Computed values

We ran PBE on CuAlInO₄ [R3m] (remark: without LO-TO splitting) and found that its highest zone-center phonon is 666 cm⁻¹.

When CoAg₂Ge₂O₆ [Fdd2] is calculated with r2SCAN, the magnetic moment is 0.27 μB per atom.

When VMnP [P4/nmm] is calculated with PBE, the formation energy is -0.69 eV per atom.

When sodium oxide [Pn3̄m] is calculated with revPBE, the volume is 22.1 Å³ per atom. When Na2O (Fm-3m) is measured, the volume is 14.25 Å³/atom (diffraction).

We ran HSE06@PBE on AlB₃N₄ [C2/m] (under 6 GPa) and found that its calculated band gap is 3.16 eV.

When Al₃Ir [R3̄m] (uniaxially strained by -2.4% along [11̄00]) is calculated with PET-OMAD-S (machine-learned potential), the volume is 15.0 Å³ per atom.

When RhCuAl2 [P4mm] (+2% biaxial strain in the (001) plane) is calculated with PET-MAD-S 1.6 (machine-learned potential), the energy relative to the unstrained cell is 7.333 meV/atom and the mean in-plane stress, positive in tension is 4.355 GPa.

When Mg4As2S [P3m1] (P3m1 order with 50% unlike pairs) is calculated with PBEsol, the volume is 26.8 Å³ per atom.

We ran SevenNet-l3i5 (machine-learned potential) on SrFCl [P6₃/mmc] and found that its volume is 21.6 Å³ per atom. Measurements on SrFCl (P4/nmm) find a volume of 19.74 Å³/atom (diffraction).

When Ir₃PdSiGe₃ [Pm] (using the PdNi₃SiGe₃ cell parameters) is calculated with LDA, the density of states within about 0.2 eV of the Fermi level is 0.293 states/eV per atom.

We ran PBE on Pb₄SeTe₃ [R3̄m] (uniaxially strained by -3% along [112̄0]) and found that its volume is 33.5 Å³ per atom.

We ran SevenNet-l3i5 (machine-learned potential) on InAlO3 [R3c] and found that its volume is 10.6 Å³ per atom.

When CuPt [P4/mmm] (+1.5% shear strain between [100] and [001]) is calculated with r2SCAN, the density of states within about 0.2 eV of the Fermi level is 0.823 states/eV per atom, the energy relative to the unstrained cell is 0.859 meV/atom and the shear stress is 1.382 GPa.

We ran PBEsol+D3(BJ) on GeSiO₄ [C222₁] ((001) plane strained biaxially by +1%) and found that its energy relative to the unstrained cell is 0.072 meV/atom and its mean in-plane stress, positive in tension is 0.531 GPa.

We ran PBE on TaAlBa₂Se₆ [P4/mmm] and found that its lattice constant a is 5.102 Å, its lattice constant c is 10.32 Å, its density is 5.911 g/cm³, its mean distance to the nearest neighbour is 2.735 Å, its shortest distance from Ba to its first shell of neighbours is 3.466 Å and its longest distance from Ba to its first shell of neighbours is 3.798 Å.

When SnSi₂ [P3m1] is calculated with PET-OMat-S (machine-learned potential), the elastic constant C44 is 35.85 GPa.